Calculated properties

With DFT (r2SCAN), we obtain for CrSi [P213] (+1.5% biaxial strain in the (110) plane) a volume of 12.1 Å^3/atom. Measurements on unstrained CrSi (P213) find a volume of 12.33 Å³/atom (diffraction).
With DFT (r2SCAN), we obtain for W2Ru7Pt [P3m1] a volume of 14.2 Å^3/atom.
Calculations on Na2AlH5 [P4/mmm] with DFT (LDA) yield a volume of 11.4 Å^3/atom.
With DFT (r2SCAN), we obtain for Mg5Pd4Pt [P4/mmm] a volume of 15.6 Å^3/atom.
Calculations on Ni2NbGe2 [I4/mmm] with DFT (PBEsol) yield a volume of 13.7 Å^3/atom.
With hybrid DFT (HSE06), we obtain for beryllium nitride [P63/mmc] ((0001) in-plane biaxial strain of +3%) a volume of 7.1 Å^3/atom. When unstrained Be3N2 (Ia-3) is measured, the volume is 6.75 Å³/atom (diffraction).
With DFT (PBEsol), we obtain for Mg4Li3Ge [R-3m] a volume of 18.8 Å^3/atom.
Calculations on SiH3F2NOS [P-1] (at 0.5 gigapascals) with r2SCAN+rVV10+SOC yield a volume of 12.5 Å^3/atom.
Calculations on ZrSi5Ge6 [C222] with DFT (PBEsol) yield a volume of 22.7 Å^3/atom.
With DFT (r2SCAN), we obtain for HfTiPt3Ni3 [Fmmm] (at 1.5 gigapascals) a volume of 13.8 Å^3/atom.
Calculations on NbMo2S3Se3 [P3m1] with rev-vdW-DF2 yield a volume of 19.5 Å^3/atom.
With MACE-MPA-0 (machine-learned potential), we obtain for Ti6GeSb [Pm-3] a volume of 16.6 Å^3/atom.
Calculations on C4Br4S3 [P-1] ((010) in-plane biaxial strain of -1.5%) with HSE06+D3 yield a volume of 24.6 Å^3/atom.
With r2SCAN+D3(BJ)+SOC, we obtain for A15 V3Pd (+1% strain applied along the [111] axis) a volume of 13.5 Å^3/atom. In experiments on unstrained V3Pd (Pm-3n), the volume is 14.07 Å³/atom (diffraction).
With DFT (r2SCAN), we obtain for Ba2HfBiO6 [P-1] a volume of 15.6 Å^3/atom.
With OFR2, we obtain for Hf2Al [I4/mmm] a volume of 19.7 Å^3/atom.
Calculations on Zn4HgSeTe4 [I4mm] with hybrid DFT (HSE06) yield a volume of 25.5 Å^3/atom.
With vdW-DF2, we obtain for rock-salt niobium carbide [Fm-3m] a volume of 11.9 Å^3/atom. In experiments on NbC (Fm-3m), the volume is 11.16 Å³/atom (diffraction).
Calculations on C4H5NO4Se [P-1] with HSE06+D3(BJ) yield a volume of 10.7 Å^3/atom.
Calculations on SeBr3 [Cm] with r2SCAN+D3(BJ) yield a volume of 31.4 Å^3/atom.
Calculations on KBaP [F-43m] with SOGGA yield a volume of 35.3 Å^3/atom.
Calculations on NbPd2Al [P4/mmm] with OFR2 yield a volume of 14.9 Å^3/atom.
With DFT (LDA), we obtain for sodium hexafluoroaluminate [I4/mmm] (at 20 gigapascals) a volume of 10.7 Å^3/atom. In experiments on Na3AlF6 (P21/c) at ambient pressure, the volume is 11.79 Å³/atom (295 K, diffraction).
Calculations on CuNiO2 [Pmmm] with DFT (r2SCAN) yield a volume of 10.2 Å^3/atom.
Calculations on potassium sodium niobate [Cm] with DFT (LDA) (remark: doubtful) yield a volume of 12.3 Å^3/atom.
With DFT (PBEsol), we obtain for Ga5Al2P3Sb4 [R3m] (+2% biaxial strain in the (0001) plane) a volume of 25.7 Å^3/atom.
With PET-MAD-S 1.6 (machine-learned potential), we obtain for Cs3In3As2 [R-3m] a volume of 34.9 Å^3/atom.
Calculations on NdZnIn3 [I4mm] with DFT (PBEsol) yield a volume of 23.9 Å^3/atom.
With PET-OMat-S (machine-learned potential), we obtain for rhodium [R-3m] a volume of 14.1 Å^3/atom. In the lab, Rh (Fm-3m) shows a volume of 13.75 Å³/atom (diffraction).
Calculations on SrAgAl3Ga3 [P4mm] ((100) in-plane biaxial strain of -1%) with DFT (PBEsol) yield a volume of 19.8 Å^3/atom.
Calculations on Ta2WN3 [P3] with PET-OMAD-S (machine-learned potential) yield a volume of 11.0 Å^3/atom.
Calculations on C12H8AgN5O3 [C2] (at 4.5 gigapascals) with r2SCAN+D3(BJ) yield a volume of 9.0 Å^3/atom. As measured, C12H8AgN5O3 (C2) at ambient pressure has a volume of 11.46 Å³/atom (293 K, diffraction).